DFT results

At the DD-r2SCANH level, ordered SrS0.2Se0.8 (space group I4/mmm) shows a calculated minimum direct energy gap of 3.939 eV.
According to HSE06, Cs3Li2Cl5 (space group Imm2) (on the lattice of Cs3Li2Br5) has a calculated minimum direct energy gap of 5.691 eV.
According to HSE06, Cd2Be2S3Se (space group Amm2) (P = 2.5 GPa) has a calculated minimum direct energy gap of 2.598 eV.
According to DD-RSH-CAM, Rb2PbCd2Se4 (space group C2/m) (+3% axial strain along [010] at fixed cross-section) has a calculated minimum direct energy gap of 3.052 eV.
At the TASK level, B5PAs3Sb (space group R3m) shows a calculated minimum direct energy gap of 1.856 eV.
According to HISS, CaHgBr2 (space group R-3m) has a calculated minimum direct energy gap of 4.177 eV.
According to PBEsol, anatase-type ZrO2 (P = 4 GPa) has a calculated minimum direct energy gap of 4.147 eV. Experiment gives ZrO2 (monoclinic, P21/c) at ambient pressure a smallest direct gap of 5.3 eV (electron energy loss spectroscopy).
According to HSEsol, InGa3Al3As7 (space group R3m) has a calculated minimum direct energy gap of 1.000 eV.